Computed values

r2SCAN run on orthorhombic SnGe3Si6 [#44], (100) in-plane biaxial strain of +1.5% finished: mean atomic volume = 22.7 Å^3/atom
r²SCAN+rVV10 run on cubic MoNi3 [#223] finished: mean atomic volume = 11.6 Å^3/atom; vs experiment: MoNi3 (Pmmn): volume = 11.90 Å³/atom (diffraction)
PET-MAD-S 1.6 (machine-learned potential) run on monoclinic Ti2MoZr6N3 [#12], under uniaxial strain of -2% in the [010] direction finished: mean atomic volume = 16.7 Å^3/atom
MS-B86bl run on rhombohedral GeSi3 [#148], (0001) in-plane biaxial strain of +1% finished: mean atomic volume = 19.1 Å^3/atom
r2SCAN run on trigonal GaAl2P3 [#156], under 2 GPa finished: mean atomic volume = 20.0 Å^3/atom
sX-LDA run on rhombohedral Mg2CdZnS4 [#160] finished: mean atomic volume = 17.3 Å^3/atom
PBEsol run on tetragonal Au2CdSnS4 [#121] finished: mean atomic volume = 23.6 Å^3/atom
r2SCAN run on tetragonal barium titanate [#99], (110) in-plane biaxial strain of -0.8% finished: mean atomic volume = 12.8 Å^3/atom; vs experiment: unstrained BaTiO3 (P4mm): volume = 12.85 Å³/atom (diffraction)
optB86b-vdW run on half-Heusler NbIrSn finished: mean atomic volume = 19.9 Å^3/atom
HSE06 run on monoclinic SnGeSi6 [#8] finished: mean atomic volume = 22.0 Å^3/atom
r2SCAN run on ScAlN2 [R-3m] finished: mean atomic volume = 9.8 Å^3/atom
PET-OMat-S (machine-learned potential) run on orthorhombic Ag2SiS3 [#36] finished: mean atomic volume = 21.8 Å^3/atom
LDA run on rhombohedral CdAs2PbO6 [#146] finished: mean atomic volume = 14.9 Å^3/atom
HSE06 run on HfIrCu [Cmcm] finished: mean atomic volume = 16.2 Å^3/atom
HSE06 run on Sc2YAl2N5 [R3m], +1.5% biaxial strain in the (0001) plane finished: mean atomic volume = 10.9 Å^3/atom
MACE-MPA-0 (machine-learned potential) run on rhombohedral sodium bismuth sulfide (NaBiS2) [#166] finished: mean atomic volume = 24.5 Å^3/atom
Stillinger-Weber (force field) run on wurtzite ZnTe [P63mc], +2.4% biaxial strain in the (10-10) plane finished: mean atomic volume = 29.1 Å^3/atom; vs experiment: unstrained ZnTe (P63mc): volume = 27.59 Å³/atom (diffraction)
PBEsol run on Hf2Ge [I4/mcm], -1% uniaxial strain along [110] finished: mean atomic volume = 18.7 Å^3/atom
optB86b-vdW run on monoclinic ScInAl2N4 [#10], (001) in-plane biaxial strain of +2% finished: mean atomic volume = 10.5 Å^3/atom
HSE06 run on tetragonal Sc3S4 [#139] finished: mean atomic volume = 19.5 Å^3/atom
PBEsol run on cubic Rb2LiSb [#216] finished: mean atomic volume = 32.9 Å^3/atom
PBEsol run on tetragonal rutile tin dioxide, under 4.5 GPa finished: mean atomic volume = 11.9 Å^3/atom; vs experiment: SnO2 (P42/mnm) at ambient pressure: volume = 11.92 Å³/atom (diffraction)
PET-MAD-S 1.6 (machine-learned potential) run on tetragonal In2Ga3AlAs6 [#115] finished: mean atomic volume = 24.6 Å^3/atom
PET-OMat-S (machine-learned potential) run on rhombohedral RbYTe2 [#160] finished: mean atomic volume = 38.2 Å^3/atom